Simulation summary

We ran AM05+U on AgCuGa2Se4 [I-42m] and found that its average volume per atom is 23 A^3/atom.

When BaMg2Sb2 [I4/mmm] is calculated with r2SCAN, the average volume per atom is 31 A^3/atom. As measured, BaMg2Sb2 (P-3m1) has a volume of 31.92 Å³/atom (diffraction).

We ran BEEF-vdW on LiAg [R-3m] and found that its average volume per atom is 17 A^3/atom. As measured, LiAg (Pm-3m) has a volume of 15.90 Å³/atom (diffraction).

We ran r2SCAN on Ca4N2ClI [P-6m2] (-2% uniaxial deformation along [11-20]) and found that its average volume per atom is 21 A^3/atom.

When MgPd2Cd3 [P6/mmm] is calculated with HSE06, the average volume per atom is 20 A^3/atom.

We ran r2SCAN+SOC on LaCu4Ga [Cmmm] and found that its average volume per atom is 16 A^3/atom.

When MgTa2O6 [P42/mnm] (+1.6% uniaxial strain along [110]) is calculated with MACE-MPA-0+D3(BJ) (machine-learned potential), the average volume per atom is 12 A^3/atom. As measured, unstrained MgTa2O6 (P42/mnm) has a volume of 11.38 Å³/atom (diffraction).

We ran PBEsol+SOC on Nb2Ga [I4/mmm] and found that its average volume per atom is 17 A^3/atom.